In the lab, Pd (fcc, Fm-3m) shows a mean surface energy of 2.1 J/m². According to DFT-LDA, face-centered cubic palladium(111) surface (13.4 Å film) (remark: doubtful: it includes the strain energy of another functional's geometry) has a surface energy per unit area of 1.91 J/m^2. At the PBEsol+D3(BJ) level, Mg₃Cs₃BrCl₈ in Cm shows a conduction-band effective mass of 0.42 mₑ. According to PBE+D4, the neutral point defect In_Ga in AlGaInAs₃ in P3m1 (24-atom cell) has a calculated widest gap in the density of states around E_F of 0.273 eV and a calculated energy gap between occupied and unoccupied states of 0.273 eV. According to HSE06@PBE, WHfN₂O₂(010) surface in Pc (15.1 Å film) has a calculated lowest direct bandgap of 2.921 eV. At the DFT (PBEsol) level, the point defect Sb_Ge in GeSi₂N₄ in Cc (1 in 4) shows a cell length b of 9.518 Å and a cell length c of 5.717 Å. According to r²SCAN+rVV10, the point defect Br_Se (site 2 of 4) in MoWNb₂Se₈ in Pmm2 (1 in 16) has a unit cell dimension a of 3.382 Å, a cell length b of 13.05 Å, a cell length c of 5.859 Å, an average distance from the impurity site to the 3 nearest atoms of 2.691 Å and a volume change per atom of 0.309 %. At the PBE+D3(BJ) level, a neutral Hf interstitial in Hf3S5Se in P3m1 (36-atom cell) (remark: doubtful) shows a total spin moment m_s of the cell of 0.426 Bohr magnetons and a highest spin magnetic moment among all atomic sites of 0.038 Bohr magnetons. At the SevenNet-l3i5 (machine-learned potential) level, AgLi3 in Fm-3m shows a cell volume per atom of 17.0 Å³/atom. According to r2SCAN meta-GGA, the point defect N_O (next to 4 Y) in lanthanum yttriate in P3̄m1 (16.7% N) has a total spin moment m_s of the cell of 1 Bohr magnetons and a highest spin magnetic moment among all atomic sites of 0.510 Bohr magnetons. At the WC level, Al₃Ga₂InP₆ in P31m (remark: doubtful: it includes the strain energy of another functional's geometry) shows an E_f of -0.45 eV atom⁻¹. According to DFT (PBE), Zr substituting for Ti in TiWCN in P3m1 (25% Zr) has a DOS within ~0.4 eV of E_F of 0.305 states/eV per atom, a spin polarization around the Fermi energy of -7.05 %, a total spin moment m_s of the cell of 3.354 Bohr magnetons and a highest spin magnetic moment among all atomic sites of 0.634 Bohr magnetons. At the DFT (PBEsol) level, the neutral point defect Pd_Se in palladium monoselenide in P3̄m1 (36-atom cell, Pd-rich) shows a formation enthalpy of 0.65 eV. Measurements on K3AuGe4 (Pmmn) find a volume of 30.13 Å³/atom (diffraction). At the DFT (PBEsol) level, K3AuGe4 in Pmmn shows a cell volume per atom of 29.7 Å³/atom. According to r²SCAN+D3(BJ), a sheet of gamma-gallium monoselenide (2 layers) has a cleavage energy of 0.26 J/m^2. At the r²SCAN+D3(BJ) level, 1T-hafnium(IV) selenide shows a cell volume per atom of 25.1 Å³/atom. At the DFT (PBE) level, ordered In₀.₂Ga₀.₈P(100) surface in Imm2 (4.0 Å film) shows a surface energy per unit area of 0.53 J/m^2.